Experiment gives BaVAs2O8 (P21/c) at ambient pressure a volume of 13.99 Å³/atom (diffraction). With r2SCAN, we obtain for BaVAs$_2$O$_8$ (space group C2/m, no. 12) (under 5 GPa pressure) a V/N of 13 Å³/atom. With HSE06, we obtain for CsAuBr2 (space group P4/nmm) a m$_e$* of 0.24 m_e.